Q: What does DFT-LDA give for SnGe$_4$C (space group I$\bar{4}$m2) (pressurized to 3 GPa) (remark: without LO-TO splitting)?
A: The highest-frequency Γ mode without LO–TO splitting is 523 1/cm.

Q: What does PET-OMat-S (machine-learned potential) give for RhPt$_4$Al$_5$ (space group P4/mmm) (remark: without LO-TO splitting)?
A: The highest-frequency Γ mode without LO–TO splitting is 347 1/cm.

Q: What does HSE06 hybrid DFT give for KIn$_2$ (space group Imma) (remark: without LO-TO splitting)?
A: The highest-frequency Γ mode without LO–TO splitting is 128 1/cm.

Q: What does BLYP give for ScO$_2$ (space group C2/m) (uniaxial strain ∥ [100]: +3%, transverse dimensions constant) (remark: without LO-TO splitting)?
A: The highest-frequency Γ mode without LO–TO splitting is 811 1/cm.

Task: estimate the MACE-MPA-0 (machine-learned potential) result for BaCaCu$_2$Si$_2$ (space group P$\bar{3}$m1) (remark: without LO-TO splitting).
Answer: highest-frequency Γ mode without LO–TO splitting 216 1/cm

Q: What does r2SCAN meta-GGA give for WAs$_2$ (space group C2/m) ((001) in-plane biaxial strain of -1%) (remark: without LO-TO splitting)?
A: The highest-frequency Γ mode without LO–TO splitting is 305 1/cm.

Q: What does DFT (PBEsol) give for MgAgSe$_2$O$_6$ (space group C2/m) (uniaxial strain ε = +2.4% along [100]) (remark: without LO-TO splitting)?
A: The highest-frequency Γ mode without LO–TO splitting is 897 1/cm.

Task: estimate the r2SCAN meta-GGA result for calcite-type ZnCO$_3$ (remark: without LO-TO splitting).
Answer: highest-frequency Γ mode without LO–TO splitting 1417 1/cm
Experiment gives it a highest zone-centre phonon of 1408 cm⁻¹ (powder, Raman).

Task: estimate the GFN1-xTB (tight binding) result for InGa$_2$P$_2$As (space group I$\bar{4}$m2) (remark: without LO-TO splitting).
Answer: highest-frequency Γ mode without LO–TO splitting 337 1/cm

Task: estimate the PET-OMAD-S+D3(BJ) (machine-learned potential) result for WSeCl4 (space group P-1) (remark: without LO-TO splitting).
Answer: highest-frequency Γ mode without LO–TO splitting 388 1/cm

Task: estimate the PET-MAD-S 1.6 (machine-learned potential) result for Nb$_5$Zn (space group P$\bar{6}$2m) (remark: without LO-TO splitting).
Answer: highest-frequency Γ mode without LO–TO splitting 218 1/cm

Q: What does r2SCAN+D3(BJ) give for Bi4SOSe2Cl4 (space group Cm) (+4.5% uniaxial strain along [001], other dimensions held) (remark: without LO-TO splitting)?
A: The highest-frequency Γ mode without LO–TO splitting is 487 1/cm.

Task: estimate the vdW-DF-cx result for SnH$_3$Cl (space group Cmc2$_1$) (pressurized to 4 GPa) (remark: without LO-TO splitting).
Answer: highest-frequency Γ mode without LO–TO splitting 1981 1/cm

Q: What does r2SCAN meta-GGA give for Y3PdAg2 (space group P4/mmm) (at 0.5 GPa) (remark: without LO-TO splitting)?
A: The highest-frequency Γ mode without LO–TO splitting is 162 1/cm.

Task: estimate the DFT (PBEsol) result for ordered In₀.₂Ga₀.₂Al₀.₆As (space group R3m, no. 160) (remark: without LO-TO splitting).
Answer: highest-frequency Γ mode without LO–TO splitting 374 1/cm

Task: estimate the vdW-DF3-opt1 result for TlSe-type InGaTe$_2$ ((110) in-plane biaxial strain of +2%) (remark: without LO-TO splitting).
Answer: highest-frequency Γ mode without LO–TO splitting 212 1/cm

Task: estimate the Stillinger-Weber (force field) result for Zn4S3Te (space group R3m) (-4.5% uniaxial strain along [0001]) (remark: without LO-TO splitting).
Answer: highest-frequency Γ mode without LO–TO splitting 485 1/cm

Task: estimate the r2SCAN meta-GGA result for Ag$_2$Bi$_2$S$_3$Se (space group C2) (remark: without LO-TO splitting).
Answer: highest-frequency Γ mode without LO–TO splitting 269 1/cm

Task: estimate the PET-OMat-S+D3(BJ) (machine-learned potential) result for vacancy-ordered double perovskite Cs$_2$ZrBr$_6$ (remark: without LO-TO splitting).
Answer: highest-frequency Γ mode without LO–TO splitting 218 1/cm

Task: estimate the r2SCAN+D3(BJ) result for Zr$_2$Sn$_2$PtS$_{10}$ (space group P$\bar{3}$m1) (pressurized to 1 GPa) (remark: without LO-TO splitting).
Answer: highest-frequency Γ mode without LO–TO splitting 372 1/cm

Task: estimate the PET-OMat-S (machine-learned potential) result for NiSnO$_3$ (space group R$\bar{3}$) (remark: without LO-TO splitting).
Answer: highest-frequency Γ mode without LO–TO splitting 593 1/cm

Task: estimate the r2SCAN meta-GGA result for NaSrZnBi (space group F$\bar{4}$3m) (remark: without LO-TO splitting).
Answer: highest-frequency Γ mode without LO–TO splitting 137 1/cm

Q: What does r2SCAN meta-GGA give for V$_5$Si (space group Cmmm) (pressurized to 3 GPa) (remark: without LO-TO splitting)?
A: The highest-frequency Γ mode without LO–TO splitting is 407 1/cm.

Q: What does PET-OMat-S (machine-learned potential) give for In4N3As (space group P3m1) (-3.6% uniaxial strain along [0001], other dimensions held) (remark: without LO-TO splitting)?
A: The highest-frequency Γ mode without LO–TO splitting is 531 1/cm.